[HSE06] Mg4TaVAs6 (Cm): calculated bandgap energy = 0.9 eV
[rVV10] ReSn2S2Se4 (P3m1): calculated bandgap energy = 0.0 eV
[rMS-RPBEl] Ag2CuSbSe4 (I-42m): calculated bandgap energy = 0.0 eV
[SG4] zinc telluride (F-43m), +1.2% uniaxial strain parallel to [110]: calculated bandgap energy = 1.2 eV [measured: unstrained ZnTe (cubic, F-43m): band gap = 2.2 eV (298 K)]
[PBEsol] In3AlAsP3 (Pmm2): calculated bandgap energy = 0.9 eV
[HSE06] zircon-type LuVO4 (I41/amd), -1.2% uniaxial strain along [001]: calculated bandgap energy = 4.5 eV [measured: unstrained LuVO4 (I41/amd): band gap = 3.76 eV (optical absorption)]
[PBEsol] Ni2AlSi (Fm-3m), using the Ru2AlSi cell parameters: calculated bandgap energy = 0.0 eV
[HISS] CuGa2AsS2 (I-4m2): calculated bandgap energy = 1.6 eV